First-principles data

Stillinger-Weber (force field) predicts that Zn<sub>3</sub>SSe<sub>2</sub> (space group I-4m2) (-3% uniaxial strain parallel to [001]) has an atomic volume of 21.7 Å^3/atom.
MACE-MPA-0 (machine-learned potential) predicts that Ga<sub>8</sub>P<sub>3</sub>NAs<sub>4</sub> (space group R3m) (biaxially strained by +0.75% in the (0001) plane) has an atomic volume of 21.2 Å^3/atom.
GFN1-xTB (tight binding) gives B20 cobalt monosilicide (space group P2<sub>1</sub>3) an atomic volume of 11.5 Å^3/atom.
CHGNet 0.3.0 (machine-learned potential) predicts that BaAgAs (barium silver arsenide) (space group P6<sub>3</sub>/mmc) has an atomic volume of 28.6 Å^3/atom. Experimentally, it has a volume of 27.32 Å³/atom (diffraction).
PBEsol gives Pb<sub>2</sub>HfTiO<sub>6</sub> (lead hafnium titanium oxide) (space group P4/mmm) (starting symmetry: Pmmm) an atomic volume of 12.9 Å^3/atom.
PBE gives NbVMoSi<sub>6</sub> (niobium vanadium molybdenum silicide) (space group P2) an atomic volume of 13.7 Å^3/atom.
r²SCAN predicts that cubic Y2O3 (space group Ia-3) (+2.4% biaxial strain in the (001) plane) has an atomic volume of 15.3 Å^3/atom. Experimentally, unstrained Y2O3 (Ia-3) has a volume of 14.87 Å³/atom (diffraction).
PET-OMat-S (machine-learned potential) predicts that Cs<sub>2</sub>VPbCl<sub>6</sub> (cesium vanadium lead chloride) (space group Fm-3m) has an atomic volume of 31.2 Å^3/atom.
AM05 predicts that L12 Cu3Ag (space group Pm-3m) has an atomic volume of 12.7 Å^3/atom.
TPSS predicts that barium aluminum tantalate (space group P4/mmm) has an atomic volume of 13.0 Å^3/atom.
r²SCAN predicts that molybdenum has an atomic volume of 15.7 Å^3/atom. In experiments on it, the volume is 15.59 Å³/atom (diffraction).
PBEsol predicts that CrZrHfN<sub>3</sub> (chromium zirconium hafnium nitride) (space group I4mm) has an atomic volume of 10.8 Å^3/atom.
PET-OMat-S (machine-learned potential) gives V<sub>3</sub>Co<sub>4</sub>NiSi<sub>4</sub> (vanadium cobalt nickel silicide) (space group Pm) (biaxially strained by -2.4% in the (001) plane) an atomic volume of 11.6 Å^3/atom.
LDA predicts that strontium carbide-II (space group C2/c) (-3% uniaxial strain parallel to [001]) has an atomic volume of 17.9 Å^3/atom. When unstrained SrC2 (C2/c) is measured, the volume is 19.25 Å³/atom (diffraction).
MACE-MPA-0 (machine-learned potential) gives ScBa<sub>2</sub>NbO<sub>6</sub> (scandium barium niobium oxide) (space group P4/mmm) (biaxially strained by -1.6% in the (001) plane) an atomic volume of 14.3 Å^3/atom.
PBE gives alpha-tin (1 GPa) an atomic volume of 35.6 Å^3/atom. In the lab, Sn (Fd-3m) at ambient pressure shows a volume of 34.19 Å³/atom (diffraction).
PBE gives ordered Ba<sub>1.5</sub>Sr<sub>0.5</sub>Bi (space group Immm) (biaxially strained by -0.75% in the (010) plane) an atomic volume of 44.7 Å^3/atom.
PET-OMat-S (machine-learned potential) gives Sn<sub>3</sub>Sb<sub>4</sub> (tin antimonide) (space group P6<sub>3</sub>/m) an atomic volume of 38.9 Å^3/atom.
GFN1-xTB (tight binding) predicts that HfZrTi2Se8 (space group Pmm2) (+2% biaxial strain in the (001) plane) has an atomic volume of 24.5 Å^3/atom.
PBE+D3(BJ) gives NbPt3S6Se2 (space group P2/m) (-2% biaxial strain in the (100) plane) an atomic volume of 18.4 Å^3/atom.
PBEsol gives CuAu3 (space group Pm-3m) an atomic volume of 15.7 Å^3/atom. Experiment gives it a volume of 15.76 Å³/atom (diffraction).
PET-OMat-S (machine-learned potential) gives ordered W<sub>0.5</sub>Mo<sub>0.5</sub>O<sub>3</sub> (space group Pmma) (biaxially strained by -2% in the (100) plane) an atomic volume of 13.8 Å^3/atom.
PBE gives wurtzite cadmium sulphide (biaxially strained by -0.8% in the (0001) plane) an atomic volume of 25.9 Å^3/atom. Experimentally, unstrained CdS (P63mc) has a volume of 25.12 Å³/atom (diffraction).
PBEsol gives ordered AlP<sub>0.5</sub>Sb<sub>0.5</sub> (space group R-3m) an atomic volume of 19.3 Å^3/atom.
PBEsol predicts that Ti<sub>3</sub>Nb<sub>2</sub>WN<sub>6</sub> (titanium niobium tungsten nitride) (space group Cmmm) has an atomic volume of 9.8 Å^3/atom.
PBE+D3(BJ) gives orthorhombic SbNbH8 (space group Cmmm) an atomic volume of 9.2 Å^3/atom.
PET-MAD-S 1.6 (machine-learned potential) predicts that ordered Cd<sub>0.5</sub>Zn<sub>0.5</sub>O (space group P-4m2) (biaxially strained by +2.4% in the (001) plane) has an atomic volume of 13.9 Å^3/atom.
SevenNet-l3i5 (machine-learned potential) predicts that Ag<sub>2</sub>TaNbO<sub>6</sub> (silver tantalum niobium oxide) (space group C2) has an atomic volume of 16.9 Å^3/atom.
LDA predicts that In2Te5 (space group I4/m) (+0.75% uniaxial strain along [001]) has an atomic volume of 33.0 Å^3/atom. When unstrained In2Te5 (C2/c) is measured, the volume is 35.19 Å³/atom (diffraction).
PET-OMAD-S (machine-learned potential) predicts that ordered InAs<sub>0.5</sub>P<sub>0.5</sub> (space group P-4m2) (-2% uniaxial strain parallel to [001]) has an atomic volume of 26.6 Å^3/atom.
PBE gives SbGaP<sub>2</sub> (space group P-4m2) an atomic volume of 25.5 Å^3/atom.
SevenNet-0 (machine-learned potential) predicts that LaLuSc<sub>2</sub>O<sub>6</sub> (lanthanum lutetium scandium oxide) (space group P-3m1) has an atomic volume of 14.3 Å^3/atom.